Computed values

compound & space group & system & functional & remark & result & experiment \\
\hline
BSiGeP & Cc, monoclinic & - & HSE & - & highest zone-centre vibration of the computed cell 771.9 cm⁻¹; energy of mixing from BSi2P and BGe2P in the I-42d structure 0.852 meV/atom & - \\
Cu3Sn & P63/mmc & +3% biaxial strain in the (11-20) plane & LDA+SOC & - & density of states within about 0.2 eV of the Fermi level 0.279 states/eV per atom & - \\
Co$_{3}$Ba$_{2}$S$_{5}$ & Cmmm, orthorhombic & - & HSE & not the ground state & volume 24.7 Å³/atom & - \\
ZnMg$_{2}$PbSeTe$_{3}$ & Amm2, orthorhombic & - & HSE & - & bulk modulus 42 GPa & - \\
BiScO$_{3}$ & C2/m, monoclinic & - & r²SCAN & - & lattice constant a 11.04 Å; lattice constant b 3.972 Å; lattice constant c 6.573 Å; density 7.013 g/cm³; mean distance to the nearest neighbour 2.097 Å; β of the conventional cell 97.07 ° & - \\
In$_{2}$YLa$_{5}$N$_{2}$ & I4/mmm, tetragonal & - & r²SCAN & without LO-TO splitting & highest zone-center phonon frequency 366 cm-1 & - \\
In$_{2}$YKI$_{2}$Cl$_{4}$ & P1, triclinic & - & GGA-PBEsol & - & volume 35.5 Å³/atom & - \\
Li2ZrF6 & P-31m & - & GGA-PBEsol & - & volume 11.0 Å³/atom & volume = 11.12 Å³/atom (diffraction) \\
MgCN$_{2}$ & R-3m, rhombohedral & -3% strain applied along the [11-20] axis & GGA-PBEsol & - & energy relative to the unstrained cell 4.156 meV/atom; uniaxial stress, positive in tension -4.091 GPa & - \\
Cu$_{4}$As & I4/m, tetragonal & under uniaxial strain of +2.4% in the [110] direction, other dimensions fixed & PET-OMAD-S (machine-learned potential) & without LO-TO splitting & highest zone-center phonon frequency 189 cm-1 & - \\
YCuOSe & P4/nmm & at 5 GPa & HSE & - & calculated band gap 2.68 eV & YCuOSe (tetragonal, P4/nmm) at ambient pressure: optical gap = 2.58 eV (powder, direct, diffuse reflection) \\
Ni$_{3}$ZnY$_{2}$ & R-3m, rhombohedral & - & vdW-DF-C09 & - & density of states within about 0.2 eV of the Fermi level 0.695 states/eV per atom & - \\
VTiCN & R3m & at 2.5 GPa & r²SCAN & without LO-TO splitting & highest zone-center phonon frequency 724 cm-1 & - \\
Al$_{3}$Pd$_{2}$Y & P6/mmm, hexagonal & ε$_{biax}$ = -1.5% in the (10-10) plane & HSE & - & calculated band gap 0.00 eV & - \\
rutile IrO$_{2}$ & - & +1.5% strain applied along the [001] axis & MS-B86bl & - & density of states within about 0.2 eV of the Fermi level 0.489 states/eV per atom; energy relative to the unstrained cell 3.802 meV/atom; uniaxial stress, positive in tension 7.643 GPa & - \\
BeB$_{2}$C$_{2}$ & Pnnm, orthorhombic & - & revTPSS & - & volume 7.4 Å³/atom & - \\